Computed values

Crystal & Space group & System & Functional & Remark & Result & experiment \\
\hline
cubic CsSnBr3 & - & - & HSE06@PBE & - & theoretical lowest direct bandgap 1.244 eV & - \\
Ge3Si & P63mc & -2.4% biaxial strain in the (0001) plane, other dimensions held & PBEsol & - & mean distance to the closest neighbouring atom 2.381 Å; smallest first-neighbour distance of silicon 2.375 Å; maximum first-shell Si–neighbour separation r_max 2.378 Å & - \\
rhombohedral HgZnSSe & R3m, rhombohedral & - & LDA & without LO-TO splitting & ω_max(Γ) 308 cm⁻¹ & - \\
orthorhombic Si7C3Ge4 & Imm2, orthorhombic & at 2.5 gigapascals & PBEsol & - & maximum first-shell Ge–neighbour separation r_max 2.320 Å; volume strain εV -2.014 % & - \\
SnGe & F-43m & - & PBE & - & D(E) averaged from about 0.2 eV below to about 0.2 eV above EF 0.059 states/eV per atom; ΔE relative to Imm2 -33.82 meV per atom & - \\
hexagonal CrPI & P-6m2, hexagonal & - & rev-vdW-DF2 & - & formation energy from the elements -0.09 eV atom⁻¹ & - \\
Co3Au3Al2 & Fmmm & - & MACE-MPA-0 (machine-learned potential) & - & B0 150 GPa & - \\
hexagonal Hf & P6/mmm, hexagonal & - & LDA & - & Debye temperature (elastic) 253.7 K & Hf (hex, P63/mmc): Debye temperature 252 K \\
triclinic Na2Co5Si4O14 & P-1, triclinic & - & r2SCAN & - & theoretical gap between occupied and unoccupied bands at the sampled k-points (may overestimate the band gap, reported as 0 below 0.1 eV) 1.44 eV & - \\
rhombohedral InAlNSb & R3m, rhombohedral & - & PET-OMat-S (machine-learned potential) & without LO-TO splitting & ω_max(Γ) 660 cm⁻¹ & - \\
Pd & Fm-3m & - & r2SCAN & - & D(E) averaged from about 0.2 eV below to about 0.2 eV above EF 2.064 states/eV per atom; ⟨vF⟩ 2.891 10⁵ m/s; modulus of rigidity (Hill average) 42.14 GPa; Hill Young's modulus EH 117.5 GPa; elastic tensor component C11 216.4 GPa; elastic tensor component C12 170.5 GPa & shear modulus 44 GPa (fcc), Young's modulus 117 GPa (fcc), C11 227 GPa (single crystal), C12 176 GPa (single crystal, 300 K) \\
tetragonal PbAl2HfO6 & I-42m, tetragonal & at 20 gigapascals & PBEsol & - & volume 9.5 Å^3/atom & - \\
AlSb & - & (001) in-plane biaxial strain of +1.6% & PBE & doubtful: it includes the strain energy of another functional's geometry & E_strain -1.043 meV per atom & - \\
Pb4HfZrSn2O12 & Amm2 & - & PBEsol & - & volume 14.0 Å^3/atom & - \\
hexagonal PbZnSe2 & P63mc, hexagonal & - & r2SCAN+rVV10 & - & volume 26.8 Å^3/atom & - \\
18R-ZnS & - & initially R3m, polymorph 1 & PBEsol & - & formation energy from the elements -0.91 eV atom⁻¹ & ZnS (phase not stated): formation enthalpy -48.5 kcal/mol (298 K) \\
Al3PN4 & P3m1 & - & PBE & doubtful & D(E) averaged from about 0.4 eV below to about 0.4 eV above EF 0.121 states/eV per atom & - \\
orthorhombic TaTiCo6Al4 & Pmm2, orthorhombic & (001) in-plane biaxial strain of -0.5% & PBE & - & magnetic moment 0.25 μB/atom & - \\
Rb2PdTe2 & Immm & +3% biaxial strain in the (001) plane & revTPSS & - & theoretical band-gap energy 0.62 eV & - \\
trigonal Ga2AlN3 & P3m1, trigonal & (11-20) in-plane biaxial strain of -1% & PBEsol & - & average electron effective mass 0.22 mₑ & - \\
RuO2 & P42/mnm & -2.4% biaxial strain in the (001) plane & MACE-MPA-0 (machine-learned potential) & - & E_strain 9.809 meV per atom; direction-averaged in-plane stress σip (positive for tension) -6.382 GPa & - \\
hexagonal PdSn & P63/mmc, hexagonal & - & r2SCAN & - & mass density 9.259 g/cm³; mean distance to the closest neighbouring atom 2.742 Å; length of lattice vector a 4.088 Å; lattice parameter c 5.580 Å; ⟨dNN⟩ (Pd site, 8-fold coordination) 2.754 Å & - \\
InAl2GaSe6 & - & sheet & HSE06 & - & theoretical lowest direct bandgap 1.346 eV & - \\
Pb2AsVO6 & Amm2 & on the lattice of Pb2SbVO6 & PBEsol & - & mean distance to the closest neighbouring atom 1.900 Å; ⟨dNN⟩ (As site, 6-fold coordination) 2.086 Å & - \\
tetragonal BaFe2As2 & I4/mmm, tetragonal & +3% equibiaxial strain in (001), other strain components zero & PBEsol & - & mean distance to the closest neighbouring atom 2.543 Å; smallest first-neighbour distance of arsenic 2.318 Å; maximum first-shell As–neighbour separation r_max 2.318 Å & - \\
In3Te2S & I4/mmm & at 3 GPa & PBEsol & - & D(E) averaged from about 0.2 eV below to about 0.2 eV above EF 0.414 states/eV per atom & - \\
rhombohedral BiCoO3 & R3c, rhombohedral & (0001) in-plane biaxial strain of -2% & LDA & - & volume 10.5 Å^3/atom & - \\
rhombohedral Bi2RuFeO6 & R3, rhombohedral & (0001) in-plane biaxial strain of -1.6% & MACE-MPA-0 (machine-learned potential) & - & E_strain 4.239 meV per atom; direction-averaged in-plane stress σip (positive for tension) -3.362 GPa & - \\
monoclinic Ge3Si2C7 & Cm, monoclinic & (100) in-plane biaxial strain of -1.2% & PET-MAD-S 1.6 (machine-learned potential) & - & volume 10.7 Å^3/atom & - \\
cubic Fe2CoNi & Fm-3m, cubic & at 6 gigapascals & PBE & - & volume 11.3 Å^3/atom & - \\
ferberite (FeWO4) & P2/c, monoclinic & without spin polarization & PBE & - & volume 10.2 Å^3/atom & FeWO4 (P2/c): volume 11.31 Å³/atom (diffraction) \\
In4NPAs2 & Cm & +2.4% biaxial strain in the (001) plane & LDA & - & volume 24.1 Å^3/atom & - \\